Crystal  Symmetry  Theory  Remark  Result  measured
perovskite BaSnO3  -  DFT-LDA  -  longitudinal speed of sound 6.40 km/s; transverse speed of sound 3.74 km/s; Debye temperature 517 K  longitudinal speed of sound = 6373 m/s (ceramic, 95% dense, ultrasonic pulse-echo), transverse speed of sound = 3814 m/s (cubic, ceramic, about 95% dense, ultrasonic pulse-echo), Debye temperature = 522 K (ceramic, from elastic constants, 95% dense, ultrasonic pulse-echo)
hexagonal Lu5Ge3  P63/mcm, hexagonal  DFT-LDA  -  volume 21.4 Å³ per atom  -
monoclinic W18O49  -  r2SCAN0  -  formation energy -2.18 eV per atom  formation enthalpy = -13800 kJ/mol (monoclinic)
C15 YbAl2  -  optB86b-vdW  -  lattice constant a 7.821 Å  a = 7.884 Å (powder XRD)
trigonal Rb3Sb2Br9  P-3m1, trigonal  BEEF-vdW  -  formation energy -1.20 eV per atom  -
C54 TiSi2  -  rev-vdW-DF2  -  elastic constant C33 398 GPa; elastic constant C44 72.0 GPa; elastic constant C66 115 GPa  -
LiF  -  PET-OMat (a learned potential that was trained on PBE), at its own relaxed structure and not DFT's  -  formation energy -2.96 eV per atom  formation enthalpy = -3.17 eV/atom (standard enthalpy)
FeSi-type CrSi  -  LAK  -  formation energy -0.03 eV per atom  formation enthalpy = -53.3 kJ/mol (298 K, Knudsen effusion mass spectrometry)
chalcopyrite AgAlSe2  I-42d  r2SCAN-L  -  lattice constant a 6.048 Å; lattice constant c 10.849 Å  a = 5.96 Å (chalcopyrite, 300 K)
C15 CaAl2  -  vdW-DF2  -  lattice constant a 8.068 Å  a = 8.06 Å (cF24)
tetragonal TbB4  P4/mbm, tetragonal  revPBE  -  elastic constant C33 421 GPa; elastic constant C44 107 GPa; elastic constant C66 128 GPa  -
layered LiCoO2  -  r2SCAN0  -  bulk modulus 177 GPa  bulk modulus = 149.2 GPa
ferroelectric Sn2P2S6  -  optB88-vdW  -  formation energy -0.41 eV per atom  -
trigonal Bi4GeTe7  P-3m1, trigonal  AM05  -  volume 32.9 Å³ per atom  -
Bi2MnTe4  R-3m  HSEsol  in its own antiferromagnetic order  magnetic moment 0.00 μB per atom  -
C15 Laves phase CeIr2  -  vdW-DF2  -  spin moment of Ce 0.00 μB  -